When Al2Co5Nb4Ni (space group Amm2, orthorhombic) is calculated with PBEsol, the average volume per atom is 13 Å³/atom. We ran PBEsol on ordered PbSe0.8Te0.2 (space group I4/mmm, tetragonal) and found that its average volume per atom is 29 Å³/atom. When AgAuMn (space group I4mm, tetragonal) is calculated with r²SCAN, the average volume per atom is 17 Å³/atom. We ran PET-MAD-S 1.6 (machine-learned potential) on Bi2Rh2Y (space group Pmmn, orthorhombic) and found that its average volume per atom is 23 Å³/atom. When O6Pd2Ti (space group P-31m, trigonal) is calculated with HSE06, the average volume per atom is 10 Å³/atom. We ran MACE-MPA-0 (machine-learned potential) on AsHf2NiP (space group P6_3/mmc, hexagonal) and found that its average volume per atom is 17 Å³/atom. In the lab, Zr2Ni7 (C2/m) shows a volume of 12.76 Å³/atom (diffraction). When Zr2Ni7 (space group C2/m) is calculated with PBEsol, the average volume per atom is 12 Å³/atom. When CrNi5C2N2 (space group Cm) is calculated with SevenNet-0 (machine-learned potential) (remark: doubtful: it relaxed to a cell whose proportions differ from the given one's by over 8%), the average volume per atom is 9 Å³/atom.